First-principles data

NaHg4SbTe3 (R3) / r²SCAN+rVV10 / ΔEf: -0.2 eV atom⁻¹
monoclinic Zn4HgSe5 (No. 4) / r²SCAN+rVV10 / cell volume per atom: 24 Å3/atom
monoclinic Fe2Mn5S8 (No. 8) / DFT (r2SCAN) / site magnetic moment (max.): 4.16 μB / magnetization: 0.54 T / energy by which FM order is favored over the best competing order: -333 meV per magnetic atom
monoclinic Sr2GeO4 (No. 14) / DFT (r2SCAN) / cell volume per atom: 15 Å3/atom
CuBeTiPN4 (I-4) / DFT (r2SCAN) / magnetic moment: 0.0 μB per atom
triclinic PdFeBi2O6 (No. 2) / r²SCAN+U+rVV10 / cell volume per atom: 14 Å3/atom
orthorhombic Ba2Sr3B3O9Cl (No. 20) / DFT (r2SCAN) / ΔEf: -3.1 eV atom⁻¹
BiSc2F3 (C2/m) / r²SCAN+rVV10 / magnetic moment: 0.0 μB per atom
K2Ge2Te3 (P213) / hybrid DFT (HSE06) / calculated band gap: 2.2 eV
KClO3 (P-4m2) / DD-RSH-CAM / calculated band gap: 8.8 eV; vs experiment: KClO3 (P21/m): band gap 8.0 eV (reflection and photoemission yield spectra)
orthorhombic Li4AsN3 (No. 73) / DFT (r2SCAN) / ΔEf: -0.5 eV atom⁻¹
rhombohedral AlCo5Si2 (No. 166) / DFT (r2SCAN) / magnetic moment: 0.7 μB per atom
orthorhombic VOF (No. 65) / r²SCAN+U / ρ_calc: 4.48 g cm⁻³ / decomposition energy (negative if stable): 112 meV per atom; vs experiment: VOF (rutile, P42/mnm): density 4.46 g/cm³ (directly observed density)
orthorhombic Nb2CaS6 (No. 60) / DFT (r2SCAN) / magnetic moment: 0.0 μB per atom
trigonal La2O2Se (No. 164) / r²SCAN+rVV10 / magnetic moment: 0.0 μB per atom
monoclinic GaAuPd2O5 (No. 6) / DFT (r2SCAN) / cell volume per atom: 12 Å3/atom
tetragonal Nb3U (No. 129) / DFT (r2SCAN) / ρ_calc: 11.54 g cm⁻³ / decomposition energy (negative if stable): 61 meV per atom / cohesive energy: 6.13 eV atom⁻¹ / DOS(EF): 1.50 per eV per atom
Be15SiB2C6 (Pmmn) / DFT (r2SCAN) / magnetic moment: 0.0 μB per atom
rhombohedral Ga2SbAs3 (No. 160) / r²SCAN+rVV10 / ΔEf: -0.2 eV atom⁻¹
rhombohedral NbAlCaSrO6 (No. 146) / DFT (r2SCAN) / magnetic moment: 0.0 μB per atom
Be2Sb2O7 (P-1) / AFQMC on the volume (with the RPA's size correction) / AFQMC equilibrium volume: 10.21 Å3/atom / AFQMC volume correction: -1.3 % / B_AFQMC: 167 GPa
BaNi2SiO6 (P-1) / r²SCAN+U / ΔEf: -2.1 eV atom⁻¹
Y2Zr2O7 (P-1) / DFT (r2SCAN) / ρ_calc: 5.48 g cm⁻³ / decomposition energy (negative if stable): 13 meV per atom / cohesive energy: 7.41 eV atom⁻¹
tetragonal ZnY2SrO5 (No. 130) / r²SCAN+rVV10 / cell volume per atom: 13 Å3/atom